DFT results

compound  symmetry  system  method  remark  result  measured
PdPt<sub>5</sub>  Cmmm  +3% shear strain between [001] and [100]  r²SCAN+D3(BJ)  -  calculated band gap 0.00 eV  -
rock-salt GeS  -  -  LDA  -  volume per atom 18.7 Å^3/atom  GeS (Pnma): volume 20.54 Å³/atom (diffraction)
GaAuNi<sub>2</sub>  P4/mmm  -  PBEsol  doubtful: the average over energy may be far from the value at the Fermi level itself, and can even change the other way  D(E) averaged from about 0.2 eV below to about 0.2 eV above E<sub>F</sub> 0.498 states/eV per atom; average v<sub>F</sub> 2.068 10⁵ m/s  -
Ca<sub>2</sub>SeF<sub>2</sub>  I4/mmm  -  PBEsol  -  lowest zone-centre optic mode frequency (negative when imaginary) 95.40 cm⁻¹; one-third of the trace of the high-frequency dielectric tensor 4.477; lattice thermal conductivity (κ<sub>xx</sub> + κ<sub>yy</sub> + κ<sub>zz</sub>)/3 at 300 K 5.327 W/mK; 300 K lattice thermal conductivity (LTC) transverse to the c axis 6.301 W/mK; lattice thermal conductivity in the c direction at 300 K 3.380 W/mK; average κ<sub>L</sub> at 300 K (isotopically pure) 5.408 W/mK  -
Co3GeAl2  P4/mmm  -  r²SCAN-L  -  volume per atom 11.6 Å^3/atom  -
Co<sub>3</sub>FeMn<sub>2</sub>Si<sub>6</sub>  C2/m  -  r2SCAN  -  bulk modulus B<sub>0</sub> 257 GPa  -
Cu3Au-type Ni<sub>3</sub>Mn  -  +1.6% biaxial strain in the (001) plane  rSCAN  -  magnetization M 1.38 μ_B/atom  unstrained Ni3Mn (Cu3Au type (L1_2), Pm-3m): saturation moment per atom 1.02 μB
ordered Ca<sub>2</sub>AuAs<sub>0.5</sub>P<sub>0.5</sub>  P2/m  -  HSE06  -  volume per atom 27.8 Å^3/atom  -
SnSb<sub>2</sub>O<sub>6</sub>  C2/c  -  MACE-MPA-0 (machine-learned potential)  -  formation energy -1.51 eV/atom  -
ScAl2N3  P-6m2  -0.75% uniaxial strain along [1-100]  DSH  -  calculated smallest direct gap 4.064 eV  -
SnZn<sub>2</sub>AuCa  I4mm  -  HSE06  -  volume per atom 21.9 Å^3/atom  -
K2NbRuO6  P4/mmm  -  MACE-MPA-0 (machine-learned potential)  -  bulk modulus B<sub>0</sub> 160 GPa  -
gamma-CuTi-type AgTi  -  +1.2% shear strain between [100] and [001]  revTPSS  -  D(E) averaged from about 0.2 eV below to about 0.2 eV above E<sub>F</sub> 0.444 states/eV per atom; average v<sub>F</sub> 4.068 10⁵ m/s; energy relative to the unstrained structure 0.557 meV atom⁻¹; shearing stress (τ) 0.905 GPa  -
Al<sub>2</sub>Fe<sub>2</sub>ReCr<sub>3</sub>  Fmmm  -  r2SCAN  -  D(E) averaged from about 0.4 eV below to about 0.4 eV above E<sub>F</sub> 0.853 states/eV per atom; G<sub>H</sub> 137.5 GPa; VRH Young's modulus 348.4 GPa; highest Γ-point phonon frequency of the simulation cell 443.6 cm⁻¹; Poisson's ratio (Voigt–Reuss–Hill average) 0.267; longitudinal sound velocity v<sub>l</sub> (polycrystalline) 6.998 km/s  -
InSc<sub>2</sub>N<sub>3</sub>  Immm  at 10 GPa  LDA  -  calculated band gap 0.99 eV  -
AlMnW  I4mm  on the lattice of CrMnAl  r2SCAN  -  average distance from each atom to its closest neighbor 2.421 Å; mean bond length between the W site and its 13 nearest neighbours 2.629 Å  -
ZnSn<sub>3</sub>O<sub>4</sub>  Amm2  -  r²SCAN0  -  calculated smallest direct gap 3.892 eV  -
InGa<sub>2</sub>Y<sub>3</sub>N<sub>6</sub>  C2/m  -  optB86b-vdW  -  calculated smallest direct gap 0.402 eV  -
ScInSSe  R3m  -  SCAN+rVV10  -  formation energy -1.43 eV/atom  -
LuMn2O6  P-31m  -  BEEF-vdW  -  magnetization M 0.56 μ_B/atom  -
ordered Sc<sub>0.5</sub>In<sub>0.5</sub>N  R3m  -0.75% uniaxial strain along [0001]  PBEsol  -  lowest zone-centre optic mode frequency (negative when imaginary) 107.1 cm⁻¹  -
MgIr3  Imm2  -  r2SCAN  -  volume per atom 14.4 Å^3/atom  -
MgPd<sub>3</sub>  I4/mmm  -  HSE06  -  D(E) averaged from about 0.2 eV below to about 0.2 eV above E<sub>F</sub> 0.265 states/eV per atom; average v<sub>F</sub> 4.157 10⁵ m/s  -
ZnFeCo<sub>2</sub>  P4/mmm  -  HSE06  doubtful: it relaxed to a cell whose proportions differ from the given one's by over 8%  single-crystal elastic constant C13 109.7 GPa; single-crystal elastic constant C33 204.5 GPa; single-crystal elastic constant C44 123.5 GPa; largest local magnetic moment (spin contribution) 3.416 μB; Poisson's ratio (Voigt–Reuss–Hill average) 0.306; longitudinal sound velocity v<sub>l</sub> (polycrystalline) 5.057 km/s  -